Computed values

HgZn3SSe3 [Cm]
functional: PET-OMat-S (machine-learned potential)
formation energy per atom: -0.58 eV/atom

LaFeGe [I41md]
functional: DFT (PBEsol)
remark: not the ground state
transverse acoustic velocity vT in polycrystalline form: 2.045 km/s
elastic Debye temperature θD: 248.7 K

AlBNAs [R3m], (11-20) in-plane biaxial strain of -3%
functional: r2SCAN meta-GGA
lattice constant c: 15.77 Å
calculated density: 4.460 g/cm³
mean nearest-neighbour (NN) spacing: 1.763 Å
shortest Al nearest-neighbour distance: 1.907 Å
maximum first-shell bond length around aluminum: 1.933 Å
strain along the (11-20) plane normal: 1.203 %

GePtO4 [P2/m]
functional: AM05
calculated Eg: 0.62 eV

BaPdGeSi2 [I4mm]
functional: r2SCAN meta-GGA
DOS near EF (about ±0.2 eV): 0.337 states/eV per atom

TaIr [P4/mmm], +1.5% uniaxial strain along [100]
functional: r2SCAN meta-GGA
lattice constant c: 3.826 Å
calculated density: 19.43 g/cm³
mean nearest-neighbour (NN) spacing: 2.798 Å
shortest Ta nearest-neighbour distance: 2.798 Å
maximum first-shell bond length around tantalum: 2.915 Å
mean ε_trans: -0.405 %

body-centered cubic Li, under uniaxial strain of -2.4% in the [001] direction
functional: PET-OMAD-S (machine-learned potential)
strain energy per atom: -0.004 meV/atom
σ_uniaxial (tensile > 0): -0.033 GPa

Sr2RuGa [R3m], (0001) in-plane biaxial strain of +0.75%
functional: M06-SX
DOS near EF (about ±0.2 eV): 0.711 states/eV per atom

β-WP2
functional: r2SCAN meta-GGA
lattice constant a: 3.183 Å
cell parameter along the b axis: 11.17 Å
lattice constant c: 4.991 Å
calculated density: 9.201 g/cm³
mean nearest-neighbour (NN) spacing: 2.267 Å
shortest W nearest-neighbour distance: 2.485 Å
observed: a = 3.165, c = 4.973 Å (beta, orthorhombic, Cmc21 setting, on the paper's own axes), density = 9.17 g/cm³ (MoP2 type)

In3AlSbAs3 [R3m]
functional: r2SCAN meta-GGA
remark: doubtful: the gap is so narrow that the bands may be inverted
average electron effective mass: 0.02 mₑ

WMoVCrC2 [P4mm], at the lattice parameters of NbMoVCrC2
functional: MACE-MPA-0 (machine-learned potential)
lowest zone-center optical phonon frequency (negative if imaginary): 88.00 cm-1

Ra2SrS3 [Immm]
functional: r2SCAN meta-GGA
lowest zone-center optical phonon frequency (negative if imaginary): 58.51 cm-1